Calculated properties

With MACE-MPA-0 (machine-learned potential), we obtain for AgAuIn2Zr8 in C2/m a polycrystalline shear wave velocity of 2.027 km/s and a Debye characteristic temperature from elastic data of 242.3 K.
With HSE06, we obtain for Al2AsIn2Sb3 in P-4m2 a polycrystalline shear wave velocity of 2.446 km/s and a Debye characteristic temperature from elastic data of 259.4 K.
Experiment gives Ti3Al (P63/mmc) a Debye temperature of 495 K (polycrystal, calorimetric, specific heat). Calculations on trititanium aluminide (Ti3Al) in Pmmn with PBEsol yield a polycrystalline shear wave velocity of 3.845 km/s and a Debye characteristic temperature from elastic data of 504.0 K.
With PET-OMAD-S (machine-learned potential), we obtain for Au4SnSiBi4 in Pm a polycrystalline shear wave velocity of 0.876 km/s and a Debye characteristic temperature from elastic data of 101.4 K.
With PBEsol, we obtain for ZrGe in Cmcm a polycrystalline shear wave velocity of 3.163 km/s and a Debye characteristic temperature from elastic data of 397.5 K.
With PET-OMAD-S (machine-learned potential), we obtain for Au2Hf2PdPt3 in C222 a polycrystalline shear wave velocity of 2.144 km/s and a Debye characteristic temperature from elastic data of 281.9 K.
With PBEsol, we obtain for Cd3Zn2SeS3Te in Cm a polycrystalline shear wave velocity of 1.984 km/s, a Debye characteristic temperature from elastic data of 228.4 K and a directionally averaged hole effective mass (harmonic mean) of 0.507 m0.
With HSE06, we obtain for As2In4PSb in P-4m2 a polycrystalline shear wave velocity of 2.317 km/s and a Debye characteristic temperature from elastic data of 249.4 K.
Calculations on AsBi2SSe in C2/m with SevenNet-l3i5 (machine-learned potential) yield a polycrystalline shear wave velocity of 1.132 km/s and a Debye characteristic temperature from elastic data of 122.7 K.
Calculations on Cs2SnZn in Cmcm with HISS yield a polycrystalline shear wave velocity of 1.054 km/s and a Debye characteristic temperature from elastic data of 99.12 K.
With PBEsol, we obtain for AgCdCuSe2SiTe2 in P1 a polycrystalline shear wave velocity of 1.817 km/s and a Debye characteristic temperature from elastic data of 205.4 K.
With PBEsol, we obtain for GaAl3Sb4 in Pm a polycrystalline shear wave velocity of 2.512 km/s and a Debye characteristic temperature from elastic data of 270.6 K.
Calculations on Cd2HfO6Sn in R3 with PBEsol yield a polycrystalline shear wave velocity of 3.040 km/s and a Debye characteristic temperature from elastic data of 436.1 K.
Calculations on Ni4SeO3 in I-42m with PET-MAD-S 1.6 (machine-learned potential) yield a polycrystalline shear wave velocity of 2.336 km/s and a Debye characteristic temperature from elastic data of 348.1 K.
Calculations on Al4AuCa2Pt5 in Cmmm with PET-OMAD-S (machine-learned potential) yield a polycrystalline shear wave velocity of 2.449 km/s and a Debye characteristic temperature from elastic data of 312.4 K.
Calculations on Mg4SbAs7 in P1 with PBEsol yield a polycrystalline shear wave velocity of 2.030 km/s and a Debye characteristic temperature from elastic data of 224.4 K.
With r2SCAN, we obtain for AlV in Cmmm a polycrystalline shear wave velocity of 4.115 km/s and a Debye characteristic temperature from elastic data of 566.4 K.
With PBEsol, we obtain for Cd2MgSeTe2 in Cm a polycrystalline shear wave velocity of 1.638 km/s and a Debye characteristic temperature from elastic data of 173.4 K.
Calculations on Al3As2P in I-4m2 with SG4 yield a polycrystalline shear wave velocity of 3.482 km/s and a Debye characteristic temperature from elastic data of 413.0 K.
With PBEsol, we obtain for AuCs2H6In in Cm a polycrystalline shear wave velocity of 0.929 km/s and a Debye characteristic temperature from elastic data of 113.1 K.
With HSE06, we obtain for CuIrRuW in Pmmm a polycrystalline shear wave velocity of 2.685 km/s and a Debye characteristic temperature from elastic data of 374.4 K.
With PET-OMat-S (machine-learned potential), we obtain for Br3I5Pt4 in P1 a polycrystalline shear wave velocity of 0.672 km/s and a Debye characteristic temperature from elastic data of 65.71 K.
Calculations on Ag2BaHfS3Se in P1 with PET-OMat-S+D3(BJ) (machine-learned potential) yield a polycrystalline shear wave velocity of 1.371 km/s and a Debye characteristic temperature from elastic data of 157.1 K.
Calculations on InKMoO8W in P3m1 with PET-OMat-S (machine-learned potential) yield a polycrystalline shear wave velocity of 2.046 km/s and a Debye characteristic temperature from elastic data of 254.3 K.
With PBEsol, we obtain for La2Cr2O3Te2 in I4/mmm (remark: not the ground state) a polycrystalline shear wave velocity of 2.221 km/s and a Debye characteristic temperature from elastic data of 279.1 K.
Calculations on Cu2Ga2S3Se in C2 with r2SCAN yield a polycrystalline shear wave velocity of 2.795 km/s and a Debye characteristic temperature from elastic data of 346.3 K.
With MACE-MPA-0 (machine-learned potential), we obtain for Hf2TiPt9 in P-3m1 a polycrystalline shear wave velocity of 2.385 km/s and a Debye characteristic temperature from elastic data of 315.4 K.
Calculations on Ge5P8Si in Cc with PET-MAD-S 1.6 (machine-learned potential) yield a polycrystalline shear wave velocity of 2.940 km/s and a Debye characteristic temperature from elastic data of 346.8 K.
Calculations on HgPbSe2Te2Zn2 in Cm with PBEsol yield a polycrystalline shear wave velocity of 1.260 km/s and a Debye characteristic temperature from elastic data of 137.5 K.
With PBEsol, we obtain for GaNaSTe in Cc a polycrystalline shear wave velocity of 1.649 km/s and a Debye characteristic temperature from elastic data of 183.1 K.
Calculations on Ge3S8Sn in P1 with PET-MAD-S 1.6 (machine-learned potential) yield a polycrystalline shear wave velocity of 1.766 km/s and a Debye characteristic temperature from elastic data of 197.2 K.
Calculations on AgS4ScZr in Imma with PBEsol yield a polycrystalline shear wave velocity of 2.440 km/s and a Debye characteristic temperature from elastic data of 295.1 K.